Compound; Space group; Functional; Theoretical band gap [eV]; experiment
monoclinic Cu₄Si₄As₄SeS₃; Cm; hybrid DFT (HSE06); 1.2; -
tetragonal MgHgCdZnTe₄; I4̄; an optimally tuned hybrid with spin-orbit coupling; 2.0; -
monoclinic Cd₃₀SnSe₂₁S₁₁; Cm; hybrid DFT (HSE06); 1.4; -
CuPt-ordered In₀.₅Ga₀.₅P; R3m; r²SCANh; 1.6; band gap 1.8 eV (CuPt-ordered, 298 K, approximate, spontaneously ordered sample)
monoclinic In₂ThBr₆; C2/c; r²SCAN+rVV10; 2.9; -
tetragonal LiSc₂HfTiN₅; P4₁; hybrid DFT (HSE06); 1.9; -
trigonal EuZnIn₁₂Se₇S₇; P3; hybrid DFT (HSE06); 1.1; -
orthorhombic silver bromide; Cmcm; rev-vdW-DF2; 0.2; AgBr (Fm-3m): band gap 2.5 eV (powder, UV-vis diffuse reflectance)
monoclinic CuPSe₂; C2/c; hybrid DFT (HSE06); 1.3; -
monoclinic Bi₂₃MoAs₈Te₂₄; Cm; r²SCAN+rVV10; 0.3; -
tetragonal Nb₂₀WO₅₃; P4/m; hybrid DFT (HSE06); 2.4; -
tetragonal magnesium fluoride; I4₁/amd; hybrid DFT (HSE06); 9.5; MgF2 (P42/mnm): band gap 12.0 eV